Computed values

Task: estimate the DFT-HSE06 result for Hf2ZrN2 in R3m (at 10 GPa).
Answer: computed Eg 0.00 eV

Task: estimate the DFT-r2SCAN result for Pb3HgTe4 in P4/mmm (at 6 GPa) (remark: doubtful: the average over energy may be far from the value at the Fermi level itself, and can even change the other way).
Answer: N(E) within ~0.2 eV of EF 0.269 states/eV per atom

Task: estimate the HSE12s result for Hf5Al in P-62m.
Answer: computed Eg 0.00 eV

Task: estimate the DFT-PBEsol result for RuCoNiCu2Al5 in Amm2 (-2.4% uniaxial strain along [001]).
Answer: N(E) within ~0.2 eV of EF 0.300 states/eV per atom, largest single-site spin moment (m_max) 0.000 μ_B, energy relative to the unstrained structure 4.974 meV atom⁻¹ and uniaxial stress σ (positive in tension) -5.395 GPa

Q: What does PET-OMat-S (machine-learned potential) give for VPSe in Immm (+0.75% biaxial strain in the (001) plane)?
A: The V/N is 15.4 Å³ per atom.

Task: estimate the DFT-HSE06 result for AgTmS2 in R-3m (on the lattice of KTmS2) (remark: doubtful: the cells may be in different spin or electronic states, so their differences needn't come from the stated change).
Answer: net magnetic moment μ 0.50 μ_B/atom

Q: What does TPSS give for MgZrCu in P4/nmm?
A: The N(E) within ~0.2 eV of EF is 0.456 states/eV per atom.

Q: What does DFT-PBEsol give for La2C2N4O in C2/c (remark: doubtful)?
A: The mh* (harmonic average over directions) is 1.567 mₑ.

Task: estimate the r²SCAN+D3(BJ) result for sulfur in P3221 (+1.5% biaxial strain in the (11-20) plane).
Answer: V/N 24.3 Å³ per atom
Experimentally, unstrained S (Fddd) has a volume of 25.78 Å³/atom (diffraction).

Task: estimate the DFT-PBEsol result for Mg2Ge2P3As in Pm (-3% uniaxial strain along [001]).
Answer: V/N 22.5 Å³ per atom

Q: What does DFT-r2SCAN give for Al3Ga4P6As in R3m?
A: The mh* (harmonic average over directions) is 0.289 mₑ.

Q: What does DFT-r2SCAN give for Cs2CaPb2Te4 in C2/m?
A: The V/N is 41.9 Å³ per atom.